Computed values

Crystal  Space group  System  Theory  Remark  Result  lab value
tetragonal LuAsO$_{4}$ (lutetium orthoarsenate)  I4$_{1}$/a  -  r²SCAN+D3(BJ)-ATM  -  lowest optical phonon at the zone centre (negative if imaginary) 121.7 cm⁻¹; mean electronic relative permittivity 3.789; long-wavelength refractive index (mean over directions) 1.947; birefringence (extraordinary less ordinary index) -0.045  -
rhombohedral Ge1 Sc2 Se1  R$\bar{3}$m  strained +2.25% in shear between [0001] and [1$\bar{1}$00]  HSE  without LO-TO splitting  highest zone-center phonon 266 cm-1  -
tetragonal Hf1 Ti5 W2 Zn4  I4/mmm  -  HSEsol  -  volume 15.7 Å³/atom  -
Hf2CN4  P-3m1  -  r²SCANh+SOC  -  calculated smallest direct gap 3.768 eV  -
ZnAsTe  Pmn21  -  r²SCAN  -  density of states within about 0.2 eV of the Fermi level 0.379 states/eV per atom; Drude plasma energy (mean over directions) 4.469 eV; resistivity times mean free path, ρλ (mean over directions) 17.73 10⁻¹⁶ Ω m²  -
Na2ScBO4  I-4  -  r²SCAN  -  calculated smallest direct gap 4.860 eV  -
tetragonal Hf1 In1 Mg2 Rh4  P4/mmm  -  LAK  doubtful: the average over energy may be far from the value at the Fermi level itself, and can even change the other way  density of states within about 0.2 eV of the Fermi level 0.206 states/eV per atom  -
monoclinic Ba$_{2}$BiTaO$_{6}$  -  (100)-plane biaxial strain: +3%  GGA-PBEsol  -  lowest optical phonon at the zone centre (negative if imaginary) -81.57 cm⁻¹; mean electronic relative permittivity 5.734; long-wavelength refractive index (mean over directions) 2.394  -
triclinic S3 Se3 Ti1 Zr2  P1  -  rVV10  -  formation energy -1.41 eV/atom  -
cubic Cr2 V1 W1  Fm$\bar{3}$m  -  DFT-LDA  -  formation energy -0.07 eV/atom  -
monoclinic Cd1 Mg2 Se4 Te2 Zn3  Cm  -  GGA-PBEsol  -  longitudinal speed of sound in a polycrystal 3.894 km/s; transverse speed of sound in a polycrystal 1.928 km/s; elastic Debye temperature 216.1 K  -
orthorhombic Ir1 O4 Pd1  Cmmm  (001)-plane biaxial strain: +0.75%  HSE  without LO-TO splitting  highest zone-center phonon 741 cm-1  -
L10 MnPd  P4/mmm  +3% uniaxial strain along [001], other dimensions held  r²SCAN+SOC  -  density of states within about 0.4 eV of the Fermi level 0.338 states/eV per atom; largest spin moment on one atom 4.166 μB; largest orbital moment on one atom, in size 0.005 μB  unstrained MnPd (CuAuI type, P4/mmm): ordered moment 4.4 μB (for Mn, 298 K, neutron diffraction)
Ca2Co3Au  R-3m  -2% biaxial strain in the (10-10) plane  r²SCAN  -  magnetic moment 0.65 μB/atom  -
cubic Ag1 Al1 F6 Tl2  Fm$\bar{3}$m  -  GGA-PBEsol  -  formation energy -2.33 eV/atom  -
tetragonal Fe3 Ga1 Ir4  P4/mmm  -  SevenNet-0 (machine-learned potential)  doubtful: it relaxed to a cell whose proportions differ from the given one's by over 8%  formation energy -0.14 eV/atom  -
cubic Au1 In1 Pd1 Ti1  F$\bar{4}$3m  -  AM05  -  volume 16.8 Å³/atom  -
tetragonal Ba1 Ga3 Pd1  I4mm  -  r²SCAN  -  resistivity times mean free path, ρλ (along c) 21.80 10⁻¹⁶ Ω m²  -
orthorhombic Al1 Nb1 Ru1  Cmcm  -  AM05  -  formation energy -0.35 eV/atom  -
rhombohedral Ag2 Cl6 Cs1 Rh1  R$\bar{3}$  -  HSE  -  calculated smallest direct gap 3.172 eV  -
orthorhombic S8 Sn1 V2 W1  Pmm2  -  HSE06+D3(BJ)  -  volume 17.7 Å³/atom  -
MgAuP  P4/nmm  -  r²SCAN  -  density 7.838 g/cm³; mean distance to the nearest neighbour 2.607 Å; lattice constant a 4.070 Å; lattice constant c 6.453 Å; mean distance from the Au site to its 12 nearest neighbours 2.840 Å  -
tetragonal In1 Li2 Pt1  P4/mmm  constrained to the PtAu$_{2}$In lattice  mBEEF  -  density of states within about 0.2 eV of the Fermi level 0.330 states/eV per atom; mean Fermi velocity 8.440 10⁵ m/s  -
cubic Nb1 V4 Zr1  F$\bar{4}$3m  uniaxially strained by +1% along [111]  GGA-PBEsol  -  volume 15.3 Å³/atom  -
tetragonal Co2 Ni1 W1  P4/mmm  -  PET-OMat-S (machine-learned potential)  -  volume 11.7 Å³/atom  -
trigonal TeS$_{2}$ (tellurium disulfide)  P$\bar{3}$m1  (0001)-plane biaxial strain: -3%  TASK  -  calculated band gap 1.13 eV  -
CuSbSn  F-43m  -  r²SCAN  -  longitudinal speed of sound in a polycrystal 3.455 km/s; transverse speed of sound in a polycrystal 1.409 km/s; elastic Debye temperature 166.8 K  -
Ba2InBiO6  Fm-3m  -  r²SCAN  without LO-TO splitting  highest zone-center phonon 696 cm-1  -
monoclinic Hf1 Si2 Ta2 Zr1  Cm  -  vdW-DF-cx  -  volume 17.1 Å³/atom  -
tetragonal As1 Cu1 Na2 S4  I$\bar{4}$2m  -  HSEsol  -  lowest optical phonon at the zone centre (negative if imaginary) 71.81 cm⁻¹  -
Heusler Co$_{2}$MnGa  Fm$\bar{3}$m  -  HSE  -  magnetic moment 1.87 μB/atom  saturation moment per atom 1.012 μB (L21 full Heusler (Cu2MnAl type), magnetometry)
V3GaO8  Cm  -2.4% uniaxial strain along [010]  r²SCAN+D3(BJ)  -  magnetic moment 0.17 μB/atom  -